Q: What does PBEsol give for nickel substituting for chromium in CrFeO3 in R-3 (on 1 of 8 sublattice sites)?
A: The a is 4.940 angstrom, the c-axis length is 13.58 angstrom, the ⟨d⟩ from the doped site to its 6 NNs is 1.979 angstrom and the volumetric strain based on volume per atom is -0.320 %.

Q: What does r²SCAN give for Hf substituting for Ti in TiB in Pnma (1 in 16)?
A: The a is 6.134 angstrom, the b-axis length is 3.059 angstrom, the c-axis length is 4.583 angstrom, the ⟨d⟩ from the doped site to its 7 NNs is 2.433 angstrom and the volumetric strain based on volume per atom is 1.477 %.

Task: estimate the PBE result for IrCo2Ni in Pmmm (remark: not the ground state).
Answer: a 2.584 angstrom, b-axis length 3.606 angstrom, c-axis length 5.116 angstrom, calculated density 12.85 g/cm^3, mean distance to the closest neighbouring atom 2.502 angstrom and shortest interatomic distance d_min 2.457 angstrom

Q: What does PBEsol give for murashkoite (FeP) (biaxially strained by +4.5% in the (001) plane)?
A: The a is 5.328 angstrom, the b-axis length is 3.140 angstrom and the c-axis length is 5.545 angstrom.
Experimentally, FeP (orthorhombic MnP-type, Pnma) has a = 5.197, b = 3.099, c = 5.794 Å (300 K, Pnma setting, diffraction, on the paper's own axes).

Task: estimate the PBE result for α-GeTe.
Answer: a 4.224 angstrom, c-axis length 10.91 angstrom, calculated density 5.918 g/cm^3, mean distance to the closest neighbouring atom 2.848 angstrom and mean Te–neighbor distance (3 nearest neighbors) 2.848 angstrom
As measured, it has a = 4.164, c = 10.69 Å (rhombohedral, 298 K, hexagonal axes) and a density of 6.2 g/cm³.

Task: estimate the PBEsol result for arsenic substituting for tellurium in cubic CdTe (on 1 of 16 sublattice sites).
Answer: a 6.458 angstrom, ⟨d⟩ from the doped site to its 4 NNs 2.578 angstrom and volumetric strain based on volume per atom -1.563 %

Task: estimate the PBE result for zinc substituting for aluminum (6-fold site) in Ga2Al2SiO8 in Cm (on 1 of 4 sublattice sites).
Answer: a 12.41 angstrom, b-axis length 2.956 angstrom, c-axis length 9.365 angstrom, ⟨d⟩ from the doped site to its 6 NNs 2.087 angstrom and volumetric strain based on volume per atom 2.823 %

Q: What does r²SCAN give for Sc4Ir7Si6 in Im-3m?
A: The a is 8.024 angstrom.